At the DFT (r2SCAN) level, SrHg3 (space group P63/mmc) shows a lattice constant a of 7.017 angstrom, a c-axis length of 5.148 angstrom, a mass density of 10.43 g/cc, a mean NN distance of 3.232 angstrom and a shortest interatomic distance of 3.187 angstrom. Experimentally, it has a = 6.906, c = 5.106 Å (Ni3Sn type). At the r²SCAN+D3(BJ) level, ClHSc (space group #166) shows a lattice constant a of 3.468 angstrom, a c-axis length of 26.31 angstrom, a mass density of 2.961 g/cc, a mean NN distance of 2.187 angstrom and an average spacing between adjacent layers of 8.769 angstrom. According to DFT (PBEsol), AgCsSe$_{3}$U (space group #63) has a lattice constant a of 4.169 angstrom, a lattice parameter b of 15.69 angstrom, a c-axis length of 10.67 angstrom, a mass density of 6.812 g/cc, a mean NN distance of 2.787 angstrom and a shortest interatomic distance of 2.568 angstrom. Measurements on it find a = 4.219, b = 15.661, c = 10.844 Å (153 K, diffraction, on the paper's own axes). At the DFT (r2SCAN) level, BaCuLaO$_{4}$ (space group #42) shows a lattice constant a of 5.508 angstrom, a lattice parameter b of 5.509 angstrom, a c-axis length of 12.96 angstrom, a mass density of 6.821 g/cc, a mean NN distance of 2.168 angstrom and an average nearest-neighbor distance around Cu (CN = 6) of 2.030 angstrom.